Simulation summary

[DFT (PBE)] Bi₂VAsO₈ in I-4: ΔH_f = -1.58 eV per atom
[DFT (PBE)] CdCo3O4 in P-4m2 (remark: not the ground state): ΔH_f = -0.73 eV per atom
[rSCAN] Ba₃Sc₂O₆ in I4/mmm (remark: doubtful: it includes the strain energy of another functional's geometry): ΔH_f = -3.32 eV per atom
[r2SCAN+rVV10] Ru₂CoPtSi₈ in P2/m (remark: doubtful: it includes the strain energy of another functional's geometry): ΔH_f = -0.35 eV per atom
[DFT (PBEsol)] TaWCN in P31m: ΔH_f = -0.70 eV per atom
[MACE-MPA-0 (machine-learned potential)] AuAg₂In in P-6m2: ΔH_f = 0.01 eV per atom
[PBE+D3(BJ)] AgSbF2Br2 in Pmn21: ΔH_f = -1.30 eV per atom
[PET-OMat-S+D3(BJ) (machine-learned potential)] AlB3N4 in Imm2: ΔH_f = -0.90 eV per atom
[DFT (PBE)] Ga5AlPAs5 in P3m1: ΔH_f = -0.36 eV per atom
[PBE+D2] Al₃PAs₂ in P3m1: ΔH_f = -0.51 eV per atom
[WC] InGaScAlS₆ in R3: ΔH_f = -1.10 eV per atom
[DFT (PBEsol)] Ca₂AlTaO₆ in P4/mmm (remark: doubtful: it includes the strain energy of another functional's geometry): ΔH_f = -3.04 eV per atom
[PW91] Zr₅Sn₃ in P6₃/mcm: ΔH_f = -0.54 eV per atom; vs expt.: formation enthalpy = -570 kJ/mol
[DFT (r2SCAN)] FeO in Fm-3m, starting from the R-3m structure (remark: doubtful: it includes the strain energy of another functional's geometry): ΔH_f = -1.26 eV per atom; vs expt.: formation enthalpy = -1.41 eV/atom (powder, tabulated thermochemical value)
[DFT (PBE)] CsKPb₂I₆ in P4/mmm: ΔH_f = -1.12 eV per atom
[SCAN] Ge3C in P3m1: ΔH_f = 0.59 eV per atom
[r2SCAN+D3(BJ)] Na3NbO8 in I-42m (remark: doubtful: it includes the strain energy of another functional's geometry): ΔH_f = -1.48 eV per atom
[DFT (r2SCAN)] PbSi₂C₃ in P3m1: ΔH_f = 0.46 eV per atom
[rev-vdW-DF2] Ge₂SiC₃ in P3m1: ΔH_f = 0.82 eV per atom
[optB88-vdW] IrNiCu in Fmm2 (remark: doubtful: it includes the strain energy of another functional's geometry): ΔH_f = 0.19 eV per atom
[PBE+D3(BJ)] WMoS₃Se in Pm: ΔH_f = -0.89 eV per atom
[AM05] Ir₃Ni₂Si₁₀ in I4/mmm (remark: doubtful: it includes the strain energy of another functional's geometry): ΔH_f = -0.54 eV per atom
[LAK] GaAlP₂ in Cm, Cm ordered phase, 50% dissimilar pairs (remark: doubtful: it includes the strain energy of another functional's geometry): ΔH_f = -0.66 eV per atom
[PET-OMat-S (machine-learned potential)] Cs₄SnS₄ in P-43m: ΔH_f = -1.00 eV per atom